First-principles data

crystal & space group & case & theory & result & expt. \\
\hline
ordered AlAs$_{0.4}$Sb$_{0.6}$ & R$\bar{3}$m & -3% biaxial strain in the (11-20) plane & LAK & mean density of states in a window of roughly ±0.2 eV centred on E$_F$ 0.390 states/eV per atom; average in-plane stress (tensile positive) -3.798 GPa & - \\
Ag$_2$ScF$_5$ & Immm & at 3 GPa & HSE12s & calculated E$_g$ (direct) 3.939 eV & - \\
Pb$_4$S$_2$SeTe & P4mm & - & HSE06 hybrid DFT & cell volume per atom 30 Å^3/atom & - \\
Sc$_3$NiIn$_2$ & P4/mmm & - & GGA-PBEsol & cell volume per atom 20 Å^3/atom & - \\
TaZr2MoP4 & Pmm2 & - & DFT-LDA & calculated energy gap 0.0 eV & - \\
WPd2 & Immm & - & r2SCAN meta-GGA & volumetric mass density 14.74 g cm⁻³; mean NN distance 2.727 Å; unit-cell edge length a 2.756 Å; b-axis lattice constant 3.946 Å; unit cell dimension c 8.218 Å; mean distance between the tungsten site and the 12 closest atoms 2.760 Å & - \\
ZrTe2 & P63mc & - & DFT-LDA & mean density of states in a window of roughly ±0.2 eV centred on E$_F$ 0.373 states/eV per atom & - \\
ordered Ge$_{0.5}$Si$_{0.5}$O$_2$ & P222$_1$ & - & MACE-MPA-0 (machine-learned potential) & cell volume per atom 16 Å^3/atom & - \\
HfSnS$_2$Se$_2$ & Cm & -4.5% uniaxial strain along [001] & r²SCAN+D3(BJ)-ATM & mean density of states in a window of roughly ±0.2 eV centred on E$_F$ 0.058 states/eV per atom; elastic strain energy 15.94 meV/atom; uniaxial stress (+ tensile, − compressive) -4.601 GPa & - \\
CsAuZnSe2 & Cmme & - & HSE06 hybrid DFT & cell volume per atom 30 Å^3/atom & - \\
Ta$_4$TiC$_2$N$_3$ & P3m1 & - & GGA-PBEsol & mean density of states in a window of roughly ±0.2 eV centred on E$_F$ 0.503 states/eV per atom; degree of spin polarisation around E$_F$ 6.40 %; Hill-averaged shear modulus G$_H$ 184.6 GPa; VRH-averaged elastic modulus E 463.6 GPa; single-crystal elastic constant C11 589.3 GPa; single-crystal elastic constant C12 189.9 GPa & - \\
TaTiGe$_2$Si$_2$ & C2 & - & GGA-PBEsol & aggregate compressional wave velocity V$_P$ 6.228 km/s; polycrystalline shear wave velocity 3.776 km/s; Debye temperature (elastic) 505.7 K & - \\
KHCl2 & R-3m & - & BEEF-vdW & electron effective mass 0.54 m₀ & - \\
fergusonite LaNbO$_4$ & - & -1.2% biaxial strain in the (001) plane & r²SCAN+SOC & calculated E$_g$ (direct) 4.352 eV & unstrained LaNbO4 (monoclinic fergusonite, C2/c): band gap = 4.35 eV (powder, UV-vis diffuse reflectance) \\
Ga$_4$AlBN$_2$As$_4$ & Cm & - & GGA-PBEsol & cell volume per atom 17 Å^3/atom & - \\
CaO$_2$ & Cmcm & - & HSE06+BSE & electron–hole binding energy of the lowest direct excitonic state 2.756 eV & - \\